formula	space group	case	method	result	experimental value
BeCoNiGe	F-43m, cubic	-	PBEsol	cell parameter a 5.490 Å; mass density 7.998 g cm⁻³; mean distance to the closest neighbouring atom 2.377 Å; shortest interatomic distance 2.377 Å	-
HfTi2ZrO8	Amm2	-	AM05	volume 10.4 Å³/atom	-
L11 NiCu(11-20)	-	thickness t = 3.7 Å	PET-OMat-S (machine-learned potential)	γ_surf 2.14 J m⁻²	-
CaAgP	P-62m	-	r2SCAN+rVV10	volume 19.7 Å³/atom	volume = 19.93 Å³/atom (diffraction)
PdSeS(100)	Pca21, orthorhombic	thickness t = 11.4 Å	PBE	computed band gap 0.00 eV	bulk PdSeS (PdS2 type): band gap = 0.65 eV
ordered Si0.5Sn0.5	R3m, rhombohedral	-	MS2	N(E) within ~0.4 eV of EF 0.110 states/eV per atom	-
Co4HfZrSi3Ge	Amm2	-	WC	N(E) within ~0.4 eV of EF 0.607 states/eV per atom; E_mix (ref. Co4HfZrSi4 and Co4HfZrGe4, both Cmmm) 0.975 meV per atom	-
GaAl2P2As(11-20)	P3m1, trigonal	thickness t = 7.8 Å	r²SCAN	ionization potential (IP) 5.76 eV	-